* TlNaS (space group P4/nmm): hybrid DFT (HSE06) cell volume per atom 25.9 A^3/atom
* NiAsP (space group Cc): DFT (r2SCAN) cell volume per atom 16.2 A^3/atom
* SnRuTi2 (space group Fm-3m): DFT-PBE cell volume per atom 16.9 A^3/atom
* BaB2O4 (space group R3c): hybrid DFT (HSE06) cell volume per atom 14.0 A^3/atom [lab value: volume 13.75 Å³/atom (98 K, diffraction)]
* Pd3Mg7 (space group P4/mbm): DFT (r2SCAN) cell volume per atom 19.1 A^3/atom
* α-hexaboron monoxide: DFT (r2SCAN) cell volume per atom 7.3 A^3/atom [lab value: volume 7.37 Å³/atom (diffraction)]
* CdZr3C (space group Pm-3m): DFT-PBEsol cell volume per atom 18.5 A^3/atom
* Sn2SeBr2 (space group Pmn21): r2SCAN+rVV10 cell volume per atom 31.0 A^3/atom